rhombohedral Hf8C5 in #166, tantalum at the hafnium position (3-fold site), with 3.12% tantalum
functional: DFT (PBEsol)
length of lattice vector a: 6.496 Å
c: 15.85 Å
mean distance between the dopant and its 3 nearest neighbours: 2.171 Å
lattice volume change on a per-atom basis: -0.441 %

ilmenite-type lithium tantalate
functional: DFT (PBEsol)
ω_max(Γ) of the simulation cell: 776.5 1/cm

CaMg5W2O12 in P-1
functional: DFT (PBEsol)
remark: doubtful
reciprocal of the direction-averaged inverse hole effective mass: 2.429 mₑ

orthorhombic SnSi2Ge3 in #44
functional: DFT (PBE)
remark: doubtful
average high-frequency dielectric constant: 18.66
n∞ (orientational average): 4.320

BiSb3SeTe5, phosphorus at the tellurium position (site 1 of 5) in a sheet, with 20% phosphorus
functional: PBE+D4+SOC
remark: doubtful
workfunction: 5.0 eV

CrSi2-type tantalum digermanide, (0001) surface, 13.6-Å-thick slab
functional: optB88-vdW
workfunction: 4.5 eV

rhombohedral CuAgBr2 in #160, manganese at the silver position, 1 in every 7 substituted
functional: DFT (PBE)
substitutional energy: 0.7 eV

WS2 in P63/mmc, sheet, 3 layers
functional: rSCAN
ionization energy: 5.4 eV
observed: WS2 (R3m): ionisation energy = 5.74 eV (film, 1 layer)